DFT results

HSE06 hybrid DFT run on (10-10)-oriented Sc2TiZn6 surface (space group No. 191), 6.4 Å slab (remark: doubtful) finished: spin polarization around the Fermi energy = -53.63 %
r2SCAN meta-GGA run on Al3B2P4As (space group No. 8) (remark: doubtful) finished: electron effective mass = 0.37 mₑ
r2SCAN meta-GGA run on HfTiP (space group No. 157), neutral P vacancy defect (next to 6 Hf and 3 Ti), supercell size: 27 atoms, reference: pure elements finished: defect formation enthalpy ΔHf = 4.76 eV
PBEsol+DMFT run on TiAgAl3 (space group P3m1) finished: largest paramagnetic-state d-shell local moment at long times = 0.277 μB, maximum short-time (τ = 0) d-shell moment = 1.710 μB, quasiparticle mass enhancement 1/Z = 1.172
optB88-vdW run on CaMn2Bi2 (space group No. 11) (remark: not the ground state) finished: DOS within ~0.4 eV of EF = 0.717 states/eV per atom, spin polarization around the Fermi energy = -19.06 %, largest on-site spin moment = 3.773 μB [expt.: CaMn2Bi2 (P-3m1): ordered moment = 3.85 μB (for Mn, at 5 K, by neutron diffraction, on a powder)]
DFT (PBEsol) run on YCoRuGe2 (space group No. 119) finished: formation enthalpy = -0.67 eV atom⁻¹
r2SCAN+SOC run on Mg2RuPt9 (space group No. 123), Ir atom occupying a Pt lattice site (site 3 of 4), sublattice concentration 1/18 finished: DOS within ~0.4 eV of EF = 0.874 states/eV per atom
optPBE-vdW run on (110)-oriented LaTa2Fe3 surface (space group No. 123), 8.6 Å slab (remark: doubtful: it includes the strain energy of another functional's geometry) finished: surface formation energy = 1.79 J m-2
HSE06 hybrid DFT run on (010)-oriented BaCaSn surface (space group No. 62), 10.5 Å slab finished: computed min. direct gap = 0.726 eV
HISS run on Pb3CdSSe3, neutral Pb-on-Cd antisite in a sheet, 32-atom supercell (remark: doubtful) finished: E_vac − E_VBM = 5.08 eV
HSE06 hybrid DFT run on (101)-oriented gadolinium niobate surface (space group No. 88), 4.7 Å slab finished: total magnetic moment per atom = 1.17 Bohr magnetons per atom
r2SCAN meta-GGA run on TaNbNi (space group Fmmm), (110) surface, 4.2 Å film finished: DOS within ~0.2 eV of EF = 1.230 states/eV per atom